Computed values

Q: What does r²SCAN+rVV10 give for Bi3AuSe2 (space group Cmmm)?
A: The E$_{f}$ is -0.19 eV per atom.

Q: What does r²SCAN give for zirconium magnesium molybdate (space group Pna2$_{1}$, No. 33)?
A: The E$_{f}$ is -2.52 eV per atom.

Task: estimate the r²SCAN+D4 result for 1T-zirconium ditelluride (space group P$\bar{3}$m1, No. 164).
Answer: E$_{f}$ -1.06 eV per atom
In experiments on it, the formation enthalpy is -294.1 kJ/mol, or -1.016 eV/atom (powder, 298.15 K, fluorine combustion calorimetry).

Q: What does r²SCAN give for Mg$_{2}$ZrO$_{4}$ (space group C2/m, No. 12)?
A: The E$_{f}$ is -3.23 eV per atom.

Q: What does r²SCAN give for Pd2B (space group P-3m1)?
A: The E$_{f}$ is -0.18 eV per atom.

Q: What does r²SCAN+rVV10 give for HgCd4Te5 (space group I-4)?
A: The E$_{f}$ is -0.44 eV per atom.

Q: What does r²SCAN give for CuNi$_{2}$O$_{4}$ (space group Fd$\bar{3}$m, No. 227)?
A: The E$_{f}$ is -1.00 eV per atom.

Q: What does r²SCAN give for VSbO4 (space group I41md)?
A: The E$_{f}$ is -2.08 eV per atom.

Q: What does GGA-PBEsol give for Y$_{2}$Cu$_{2}$Zn (space group Immm, No. 71)?
A: The E$_{f}$ is -0.28 eV per atom.

Q: What does r²SCAN+rVV10 give for AlHf$_{4}$N$_{3}$ (space group P6$_{3}$/mmc, No. 194)?
A: The E$_{f}$ is -1.61 eV per atom.

Task: estimate the r²SCAN result for HfZr$_{4}$N (space group P6$_{3}$/mmc, No. 194).
Answer: E$_{f}$ -0.64 eV per atom

Task: estimate the r²SCAN result for Nd$_{3}$ZnN (space group Pm$\bar{3}$m, No. 221).
Answer: E$_{f}$ -0.74 eV per atom

Task: estimate the r²SCAN result for SrAu$_{2}$Se$_{2}$ (space group I4$_{1}$/amd, No. 141).
Answer: E$_{f}$ -0.97 eV per atom

Q: What does HSE give for K$_{2}$PdC$_{2}$ (space group P$\bar{3}$m1, No. 164)?
A: The E$_{f}$ is -0.04 eV per atom.

Task: estimate the r²SCAN result for Mn$_{3}$Ga$_{4}$ (space group P4/mmm, No. 123).
Answer: E$_{f}$ -0.14 eV per atom

Task: estimate the r²SCAN result for ErPd3S4 (space group Pm-3n).
Answer: E$_{f}$ -1.03 eV per atom

Q: What does HSEsol give for Ag$_{16}$MgBe$_{7}$Si$_{8}$Te$_{32}$ (space group I$\bar{4}$, No. 82)?
A: The E$_{f}$ is -0.25 eV per atom.

Q: What does r²SCAN+rVV10 give for Bi$_{5}$CuS$_{8}$ (space group C2/m, No. 12)?
A: The E$_{f}$ is -0.41 eV per atom.

Task: estimate the r²SCAN+rVV10 result for CdHCl$_{3}$ (space group P2$_{1}$, No. 4).
Answer: E$_{f}$ -1.10 eV per atom

Q: What does r²SCAN give for NiAs-type nickel polonide?
A: The E$_{f}$ is 0.04 eV per atom.

Q: What does r²SCAN give for YHfSn (space group P4/nmm, No. 129)?
A: The E$_{f}$ is -0.63 eV per atom.

Task: estimate the r²SCAN+rVV10 result for Pa$_{2}$VS$_{6}$ (space group P2$_{1}$/c, No. 14).
Answer: E$_{f}$ -1.72 eV per atom

Task: estimate the r²SCAN result for KLiS (space group P6$_{3}$/mmc, No. 194).
Answer: E$_{f}$ -1.38 eV per atom

Q: What does r²SCAN give for TaCu$_{2}$ (space group P6/mmm, No. 191)?
A: The E$_{f}$ is 0.03 eV per atom.

Task: estimate the r²SCAN+U result for Ti$_{2}$VO$_{5}$ (space group Cc, No. 9).
Answer: E$_{f}$ -3.02 eV per atom

Task: estimate the r²SCAN+U result for Ba(VO)$_{2}$(AsO$_{4}$)$_{2}$ (space group P2$_{1}$/c, No. 14).
Answer: E$_{f}$ -2.20 eV per atom

Task: estimate the r²SCAN+rVV10 result for Mg2In2Te5 (space group C2).
Answer: E$_{f}$ -0.68 eV per atom

Q: What does r²SCAN give for RuAl$_{2}$ (space group I4/mmm, No. 139)?
A: The E$_{f}$ is -0.75 eV per atom.

Task: estimate the r²SCAN+rVV10 result for K2InBi (space group Pbcm).
Answer: E$_{f}$ -0.44 eV per atom

Task: estimate the r²SCAN result for Sr2Pt2Cd (space group Immm).
Answer: E$_{f}$ -0.81 eV per atom

Task: estimate the DFT-LDA result for Ta$_{2}$CTe$_{2}$ (space group P$\bar{3}$m1, No. 164).
Answer: E$_{f}$ -0.54 eV per atom

Q: What does r²SCAN+rVV10 give for Ba$_{5}$Bi$_{2}$O$_{2}$ (space group C2/m, No. 12)?
A: The E$_{f}$ is -1.89 eV per atom.